C2PtSi2Sn (Imm2), +1% strain applied along the [100] axis; PBE; volume 14.5 Å³ per atom
BInN5Sc3 (R3m); PBEsol; hole mass (harmonic mean over directions) 0.616 m_e
NaCrSe2 (R-3m); LDA; volume 19.4 Å³ per atom [observed: volume 20.34 Å³/atom (4 K, diffraction)]
CaLi4N2 (I41/amd), biaxial ε∥ = -2.4%, (001) plane; SevenNet-l3i5 (machine-learned potential); energy relative to the unstrained cell 6.638 meV/atom; mean in-plane stress, positive in tension -3.578 GPa
O5SnW (Cc); PET-OMat-S (machine-learned potential) (remark: without LO-TO splitting); top optical phonon 935 cm⁻¹
AlAs4Ga6P3 (R3m), -1.5% strain applied along the [11-20] axis; PBEsol; lattice constant a 3.935 Å; lattice constant c 67.68 Å; density 4.645 g/cm³; mean distance to the nearest neighbour 2.388 Å; shortest distance from Ga to its first shell of neighbours 2.353 Å; longest distance from Ga to its first shell of neighbours 2.448 Å
AsCaCdI (Pmm2); WC; volume 36.3 Å³ per atom
Cd2HgSTe2 (Imm2), +1.6% strain applied along the [001] axis; r2SCAN; longest distance from Te to its first shell of neighbours 2.825 Å; mean transverse strain -0.636 %
AsB (P63/mmc); GFN1-xTB (tight binding); volume 17.1 Å³ per atom [observed: AsB (F-43m): volume 13.63 Å³/atom (diffraction)]
Rb2Au2I5Cl (Cm), -3% biaxial strain in the (100) plane; r2SCAN (remark: doubtful); hole mass (harmonic mean over directions) 0.255 m_e
CsCu3S2 (P-3m1); PBE; energy of formation -0.56 eV per atom
CdGe2S5Si (Cm), same cell size and shape as PbGe2SiS5; r2SCAN; theoretical smallest direct gap 1.174 eV
Cd3NiS4 (Amm2); PBEsol; net moment 0.23 μB per atom
AsGa2P (P3m1); r2SCAN; elastic constant C33 168.9 GPa; elastic constant C44 46.58 GPa; Poisson's ratio (Hill average) 0.230; Vickers hardness (empirical estimate) 7.923 GPa; longitudinal speed of sound in a polycrystal 5.616 km/s; transverse speed of sound in a polycrystal 3.326 km/s
Ir2PdPtSi4 (Pm); PBEsol; shortest distance from Pt to its first shell of neighbours 2.402 Å; longest distance from Pt to its first shell of neighbours 2.971 Å
CoFe (Pm-3m); PBE; net moment 2.26 μB per atom [observed: saturation moment per atom 2.4 μB (nearly complete atomic order)]
B2 BrCs; AM05 (remark: without LO-TO splitting); top optical phonon 56 cm⁻¹ [observed: highest zone-centre phonon 76.39 cm⁻¹ (measured phonon dispersion)]
AgF6K2Mn (Fm-3m); PBEsol; energy of formation -2.32 eV per atom
AlGaNiRu (P4mm), biaxial ε∥ = -1%, (001) plane; PET-OMAD-S (machine-learned potential); energy relative to the unstrained cell 2.507 meV/atom; mean in-plane stress, positive in tension -3.201 GPa
MgO3Ti (I4/mcm), at p = 6 GPa; PBE; lattice constant a 5.245 Å; lattice constant c 7.496 Å; density 3.870 g/cm³; mean distance to the nearest neighbour 1.981 Å; shortest distance from O to its first shell of neighbours 1.874 Å; longest distance from O to its first shell of neighbours 1.956 Å [observed: MgO3Ti (geikielite, rhombohedral, R-3) at ambient pressure: density 3.896 g/cm³ (X-ray)]
Bi4Pb7Se13 (C2/m), +0.5% strain applied along the [100] axis; r2SCAN+rVV10; hole mass (harmonic mean over directions) 0.730 m_e
FeMnNi2 (C2/m); MEAM (force field) (remark: not the ground state); bulk modulus 174 GPa
PbSSeSn (P4/mmm); PET-MAD-S 1.6 (machine-learned potential); energy of formation -0.53 eV per atom
GeSSnTe (P4/mmm), at p = 3 GPa; r2SCAN; volume 24.6 Å³ per atom
NaAg2 (Fd-3m); MACE-MPA-0 (machine-learned potential); longitudinal speed of sound in a polycrystal 3.330 km/s; transverse speed of sound in a polycrystal 1.824 km/s; elastic Debye temperature 216.1 K [observed: Debye temperature 233 K (polycrystal, calorimetric, low-temperature heat capacity)]
HfSSe (P3m1); PBE+D3(BJ) (remark: without LO-TO splitting); top optical phonon 304 cm⁻¹
GeS3SeSn (Ima2), biaxial ε∥ = -1.5%, (001) plane; r2SCAN; theoretical smallest direct gap 0.552 eV
CsCoNiF6 (Imma); PBE+U; energy of formation -2.51 eV per atom
AgAuBi2Sr2 (P-6m2); PBE; lattice constant a 4.915 Å; lattice constant c 8.855 Å; density 8.048 g/cm³; mean distance to the nearest neighbour 3.091 Å
Br4Cl2Cs2Sn (I4/mmm); LDA; volume 30.7 Å³ per atom
As4BaCaMg4 (P2/m), biaxial ε∥ = -0.8%, (001) plane; PBEsol; volume 24.5 Å³ per atom
In2Al3NAs4 (Cm); r2SCAN; density 4.705 g/cm³; mean distance to the nearest neighbour 2.289 Å; lattice constant a 20.53 Å; lattice constant b 3.983 Å; lattice constant c 5.583 Å; β of the conventional cell 105.1 °